{"compound": "cubic RhYTe", "space_group": "F-43m, No. 216", "system": "temperature: 300", "method": "Boltzmann equation in r2SCAN", "mean lattice thermal conductivity in r2SCAN at 300 K [W/(m K)]": 7.2, "lattice thermal conductivity in its worst direction at 300 K by the Boltzmann equation in r2SCAN [W/(m K)]": 7.24, "ratio of the best direction's lattice thermal conductivity to the worst's at 300 K by the Boltzmann equation in r2SCAN": 1.00, "mean width of the phonons, as a share of their frequency, at 300 K by the Boltzmann equation in r2SCAN [%]": 0.72, "share of the lattice thermal conductivity that is tunnelling between modes at 300 K by the Boltzmann equation in r2SCAN [%]": 0.72}
{"compound": "monoclinic Mg2Ge3O8", "space_group": "C2/m, No. 12", "system": "temperature: 300", "method": "Boltzmann equation in r2SCAN", "mean lattice thermal conductivity in r2SCAN at 300 K [W/(m K)]": 19.1, "lattice thermal conductivity in its worst direction at 300 K by the Boltzmann equation in r2SCAN [W/(m K)]": 14.23, "ratio of the best direction's lattice thermal conductivity to the worst's at 300 K by the Boltzmann equation in r2SCAN": 1.72, "mean width of the phonons, as a share of their frequency, at 300 K by the Boltzmann equation in r2SCAN [%]": 1.40, "share of the lattice thermal conductivity that is tunnelling between modes at 300 K by the Boltzmann equation in r2SCAN [%]": 3.00}
{"compound": "behierite (tantalum borate)", "system": "temperature: 300", "method": "Boltzmann equation in r2SCAN", "mean lattice thermal conductivity in r2SCAN at 300 K [W/(m K)]": 46.1, "lattice thermal conductivity in its worst direction at 300 K by the Boltzmann equation in r2SCAN [W/(m K)]": 43.13, "ratio of the best direction's lattice thermal conductivity to the worst's at 300 K by the Boltzmann equation in r2SCAN": 1.21, "mean width of the phonons, as a share of their frequency, at 300 K by the Boltzmann equation in r2SCAN [%]": 0.65, "share of the lattice thermal conductivity that is tunnelling between modes at 300 K by the Boltzmann equation in r2SCAN [%]": 0.99}
{"compound": "NaCaLuZn3O6", "space_group": "P212121", "system": "temperature: 300", "method": "Boltzmann equation in r2SCAN", "mean lattice thermal conductivity in r2SCAN at 300 K [W/(m K)]": 1.72, "lattice thermal conductivity in its worst direction at 300 K by the Boltzmann equation in r2SCAN [W/(m K)]": 1.38, "ratio of the best direction's lattice thermal conductivity to the worst's at 300 K by the Boltzmann equation in r2SCAN": 1.50, "mean width of the phonons, as a share of their frequency, in r2SCAN at 300 K [%]": 4.4, "share of the lattice thermal conductivity that is tunnelling between modes at 300 K by the Boltzmann equation in r2SCAN [%]": 38.21}
{"compound": "hexagonal W3Mg2O8", "space_group": "P6_3mc, No. 186", "system": "temperature: 300", "method": "Boltzmann equation in r2SCAN", "mean lattice thermal conductivity in r2SCAN at 300 K [W/(m K)]": 19.8, "lattice thermal conductivity in its worst direction at 300 K by the Boltzmann equation in r2SCAN [W/(m K)]": 11.37, "ratio of the best direction's lattice thermal conductivity to the worst's at 300 K by the Boltzmann equation in r2SCAN": 2.12, "mean width of the phonons, as a share of their frequency, at 300 K by the Boltzmann equation in r2SCAN [%]": 0.72, "share of the lattice thermal conductivity that is tunnelling between modes at 300 K by the Boltzmann equation in r2SCAN [%]": 1.29}
{"compound": "cubic ordered Ga0.25Al0.75As", "space_group": "P-43m, No. 215", "system": "temperature: 300", "method": "Boltzmann equation in r2SCAN", "mean lattice thermal conductivity in r2SCAN at 300 K [W/(m K)]": 48.7, "lattice thermal conductivity in its worst direction at 300 K by the Boltzmann equation in r2SCAN [W/(m K)]": 48.66, "ratio of the best direction's lattice thermal conductivity to the worst's at 300 K by the Boltzmann equation in r2SCAN": 1.00, "mean width of the phonons, as a share of their frequency, at 300 K by the Boltzmann equation in r2SCAN [%]": 0.31, "share of the lattice thermal conductivity that is tunnelling between modes at 300 K by the Boltzmann equation in r2SCAN [%]": 0.52}
{"compound": "orthorhombic Mn3GeO8", "space_group": "Cmmm, No. 65", "system": "temperature: 300", "method": "Boltzmann equation in r2SCAN", "remark": "without scattering by spins", "mean lattice thermal conductivity in r2SCAN at 300 K [W/(m K)]": 43.4, "lattice thermal conductivity in its worst direction at 300 K by the Boltzmann equation in r2SCAN [W/(m K)]": 34.52, "ratio of the best direction's lattice thermal conductivity to the worst's at 300 K by the Boltzmann equation in r2SCAN": 1.68}
{"compound": "marcasite iron ditelluride", "space_group": "Pnnm, No. 58", "system": "temperature: 300", "method": "Boltzmann equation in r2SCAN", "mean lattice thermal conductivity in r2SCAN at 300 K [W/(m K)]": 18.41, "lattice thermal conductivity in its worst direction at 300 K by the Boltzmann equation in r2SCAN [W/(m K)]": 17.49, "ratio of the best direction's lattice thermal conductivity to the worst's at 300 K by the Boltzmann equation in r2SCAN": 1.11, "mean width of the phonons, as a share of their frequency, at 300 K by the Boltzmann equation in r2SCAN [%]": 0.40, "share of the lattice thermal conductivity that is tunnelling between modes at 300 K by the Boltzmann equation in r2SCAN [%]": 0.00, "lab value": "thermal conductivity = 3.36 W/(m K) (polycrystal, 300 K, measured total)"}
{"compound": "wurtzite beryllium selenide", "space_group": "P6_3mc, No. 186", "system": "temperature: 300", "method": "Boltzmann equation in r2SCAN", "mean lattice thermal conductivity in r2SCAN at 300 K [W/(m K)]": 81.1, "lattice thermal conductivity in its worst direction at 300 K by the Boltzmann equation in r2SCAN [W/(m K)]": 80.32, "ratio of the best direction's lattice thermal conductivity to the worst's at 300 K by the Boltzmann equation in r2SCAN": 1.02, "mean width of the phonons, as a share of their frequency, at 300 K by the Boltzmann equation in r2SCAN [%]": 0.21, "share of the lattice thermal conductivity that is tunnelling between modes at 300 K by the Boltzmann equation in r2SCAN [%]": 0.03}
{"compound": "MgMn4Be10As10", "space_group": "C2/m", "system": "temperature: 300", "method": "Boltzmann equation in r2SCAN", "remark": "without scattering by spins", "mean lattice thermal conductivity in r2SCAN at 300 K [W/(m K)]": 3.26, "lattice thermal conductivity in its worst direction at 300 K by the Boltzmann equation in r2SCAN [W/(m K)]": 2.82, "ratio of the best direction's lattice thermal conductivity to the worst's at 300 K by the Boltzmann equation in r2SCAN": 1.27}
{"compound": "Ba2Ge", "space_group": "Fm-3m", "system": "temperature: 300", "method": "Boltzmann equation in r2SCAN", "mean lattice thermal conductivity in r2SCAN at 300 K [W/(m K)]": 2.23, "lattice thermal conductivity in its worst direction at 300 K by the Boltzmann equation in r2SCAN [W/(m K)]": 2.23, "ratio of the best direction's lattice thermal conductivity to the worst's at 300 K by the Boltzmann equation in r2SCAN": 1.00, "mean width of the phonons, as a share of their frequency, at 300 K by the Boltzmann equation in r2SCAN [%]": 4.37, "share of the lattice thermal conductivity that is tunnelling between modes at 300 K by the Boltzmann equation in r2SCAN [%]": 4.15}
{"compound": "trigonal Mg2CaH6", "space_group": "P-31m, No. 162", "system": "temperature: 300", "method": "Boltzmann equation in r2SCAN", "mean lattice thermal conductivity in r2SCAN at 300 K [W/(m K)]": 8.7, "lattice thermal conductivity in its worst direction at 300 K by the Boltzmann equation in r2SCAN [W/(m K)]": 8.58, "ratio of the best direction's lattice thermal conductivity to the worst's at 300 K by the Boltzmann equation in r2SCAN": 1.02, "mean width of the phonons, as a share of their frequency, at 300 K by the Boltzmann equation in r2SCAN [%]": 1.68, "share of the lattice thermal conductivity that is tunnelling between modes at 300 K by the Boltzmann equation in r2SCAN [%]": 3.02}
{"compound": "chalcopyrite BeSiP2", "system": "temperature: 300", "method": "Boltzmann equation in r2SCAN", "mean lattice thermal conductivity in r2SCAN at 300 K [W/(m K)]": 126.5, "lattice thermal conductivity in its worst direction at 300 K by the Boltzmann equation in r2SCAN [W/(m K)]": 123.90, "ratio of the best direction's lattice thermal conductivity to the worst's at 300 K by the Boltzmann equation in r2SCAN": 1.06, "mean width of the phonons, as a share of their frequency, at 300 K by the Boltzmann equation in r2SCAN [%]": 0.24, "share of the lattice thermal conductivity that is tunnelling between modes at 300 K by the Boltzmann equation in r2SCAN [%]": 0.39}
{"compound": "pyrite-type ruthenium diselenide", "system": "temperature: 300", "method": "Boltzmann equation in r2SCAN", "mean lattice thermal conductivity in r2SCAN at 300 K [W/(m K)]": 22.3, "lattice thermal conductivity in its worst direction at 300 K by the Boltzmann equation in r2SCAN [W/(m K)]": 22.27, "ratio of the best direction's lattice thermal conductivity to the worst's at 300 K by the Boltzmann equation in r2SCAN": 1.00, "mean width of the phonons, as a share of their frequency, at 300 K by the Boltzmann equation in r2SCAN [%]": 0.20, "share of the lattice thermal conductivity that is tunnelling between modes at 300 K by the Boltzmann equation in r2SCAN [%]": 1.00}
{"compound": "monoclinic BeNd2O4", "space_group": "P2_1/c, No. 14", "system": "temperature: 300", "method": "Boltzmann equation in r2SCAN", "mean lattice thermal conductivity in r2SCAN at 300 K [W/(m K)]": 3.57, "ratio of the best direction's lattice thermal conductivity to the worst's at 300 K by the Boltzmann equation in r2SCAN": 1.52, "mean width of the phonons, as a share of their frequency, in r2SCAN at 300 K [%]": 2.5, "share of the lattice thermal conductivity that is tunnelling between modes at 300 K by the Boltzmann equation in r2SCAN [%]": 13.49}
{"compound": "GaF3", "space_group": "R-3c", "system": "temperature: 300", "method": "Boltzmann equation in r2SCAN", "mean lattice thermal conductivity in r2SCAN at 300 K [W/(m K)]": 11.5, "lattice thermal conductivity in its worst direction at 300 K by the Boltzmann equation in r2SCAN [W/(m K)]": 9.72, "ratio of the best direction's lattice thermal conductivity to the worst's at 300 K by the Boltzmann equation in r2SCAN": 1.54, "mean width of the phonons, as a share of their frequency, at 300 K by the Boltzmann equation in r2SCAN [%]": 1.92, "share of the lattice thermal conductivity that is tunnelling between modes at 300 K by the Boltzmann equation in r2SCAN [%]": 3.57}
{"compound": "rhombohedral Cu3LiGe2O6", "space_group": "R-3c, No. 167", "system": "temperature: 300", "method": "Boltzmann equation in r2SCAN", "mean lattice thermal conductivity in r2SCAN at 300 K [W/(m K)]": 14.1, "lattice thermal conductivity in its worst direction at 300 K by the Boltzmann equation in r2SCAN [W/(m K)]": 13.08, "ratio of the best direction's lattice thermal conductivity to the worst's at 300 K by the Boltzmann equation in r2SCAN": 1.11, "mean width of the phonons, as a share of their frequency, at 300 K by the Boltzmann equation in r2SCAN [%]": 1.55, "share of the lattice thermal conductivity that is tunnelling between modes at 300 K by the Boltzmann equation in r2SCAN [%]": 3.25}
{"compound": "Cu3VSe4", "space_group": "P-43m", "system": "temperature: 300", "method": "Boltzmann equation in r2SCAN", "mean lattice thermal conductivity in r2SCAN at 300 K [W/(m K)]": 7.3, "lattice thermal conductivity in its worst direction at 300 K by the Boltzmann equation in r2SCAN [W/(m K)]": 7.34, "ratio of the best direction's lattice thermal conductivity to the worst's at 300 K by the Boltzmann equation in r2SCAN": 1.00, "mean width of the phonons, as a share of their frequency, at 300 K by the Boltzmann equation in r2SCAN [%]": 1.27, "share of the lattice thermal conductivity that is tunnelling between modes at 300 K by the Boltzmann equation in r2SCAN [%]": 0.94, "lab value": "thermal conductivity = 3.7 W/(m K) (polycrystal, 323 K)"}
{"compound": "triclinic Ti4O5N2", "space_group": "P-1, No. 2", "system": "temperature: 300", "method": "Boltzmann equation in r2SCAN", "mean lattice thermal conductivity in r2SCAN at 300 K [W/(m K)]": 3.32, "lattice thermal conductivity in its worst direction at 300 K by the Boltzmann equation in r2SCAN [W/(m K)]": 2.90, "ratio of the best direction's lattice thermal conductivity to the worst's at 300 K by the Boltzmann equation in r2SCAN": 1.31, "mean width of the phonons, as a share of their frequency, in r2SCAN at 300 K [%]": 5.3, "share of the lattice thermal conductivity that is tunnelling between modes at 300 K by the Boltzmann equation in r2SCAN [%]": 32.84}
{"compound": "AlNaSi2O6 jadeite", "system": "temperature: 300", "method": "Boltzmann equation in r2SCAN", "mean lattice thermal conductivity in r2SCAN at 300 K [W/(m K)]": 9.6, "lattice thermal conductivity in its worst direction at 300 K by the Boltzmann equation in r2SCAN [W/(m K)]": 8.23, "ratio of the best direction's lattice thermal conductivity to the worst's at 300 K by the Boltzmann equation in r2SCAN": 1.50, "mean width of the phonons, as a share of their frequency, at 300 K by the Boltzmann equation in r2SCAN [%]": 1.32, "share of the lattice thermal conductivity that is tunnelling between modes at 300 K by the Boltzmann equation in r2SCAN [%]": 6.27, "lab value": "thermal conductivity = 6.661 W/(m K) (jadeite)"}
{"compound": "Cs2ZnTe2", "space_group": "Ibam", "system": "temperature: 300", "method": "Boltzmann equation in r2SCAN", "mean lattice thermal conductivity in r2SCAN at 300 K [W/(m K)]": 0.72, "lattice thermal conductivity in its worst direction at 300 K by the Boltzmann equation in r2SCAN [W/(m K)]": 0.40, "ratio of the best direction's lattice thermal conductivity to the worst's at 300 K by the Boltzmann equation in r2SCAN": 3.09, "mean width of the phonons, as a share of their frequency, at 300 K by the Boltzmann equation in r2SCAN [%]": 3.64, "share of the lattice thermal conductivity that is tunnelling between modes at 300 K by the Boltzmann equation in r2SCAN [%]": 9.28}
{"compound": "tetragonal BeGeS2Cl2", "space_group": "I-42d, No. 122", "system": "temperature: 300", "method": "Boltzmann equation in r2SCAN", "mean lattice thermal conductivity in r2SCAN at 300 K [W/(m K)]": 1.14, "lattice thermal conductivity in its worst direction at 300 K by the Boltzmann equation in r2SCAN [W/(m K)]": 1.07, "ratio of the best direction's lattice thermal conductivity to the worst's at 300 K by the Boltzmann equation in r2SCAN": 1.21, "mean width of the phonons, as a share of their frequency, at 300 K by the Boltzmann equation in r2SCAN [%]": 1.30, "share of the lattice thermal conductivity that is tunnelling between modes at 300 K by the Boltzmann equation in r2SCAN [%]": 16.00}
{"compound": "tetragonal Be2PoTe", "space_group": "I-42d, No. 122", "system": "temperature: 300", "method": "Boltzmann equation in r2SCAN", "mean lattice thermal conductivity in r2SCAN at 300 K [W/(m K)]": 28.3, "lattice thermal conductivity in its worst direction at 300 K by the Boltzmann equation in r2SCAN [W/(m K)]": 28.25, "ratio of the best direction's lattice thermal conductivity to the worst's at 300 K by the Boltzmann equation in r2SCAN": 1.00, "mean width of the phonons, as a share of their frequency, at 300 K by the Boltzmann equation in r2SCAN [%]": 0.40, "share of the lattice thermal conductivity that is tunnelling between modes at 300 K by the Boltzmann equation in r2SCAN [%]": 1.00}
{"compound": "tetragonal ordered Ge0.9Si0.1", "space_group": "I-4m2, No. 119", "system": "temperature: 300", "method": "Boltzmann equation in r2SCAN", "mean lattice thermal conductivity in r2SCAN at 300 K [W/(m K)]": 40.8, "lattice thermal conductivity in its worst direction at 300 K by the Boltzmann equation in r2SCAN [W/(m K)]": 29.37, "ratio of the best direction's lattice thermal conductivity to the worst's at 300 K by the Boltzmann equation in r2SCAN": 1.58, "mean width of the phonons, as a share of their frequency, at 300 K by the Boltzmann equation in r2SCAN [%]": 0.39, "share of the lattice thermal conductivity that is tunnelling between modes at 300 K by the Boltzmann equation in r2SCAN [%]": 0.44}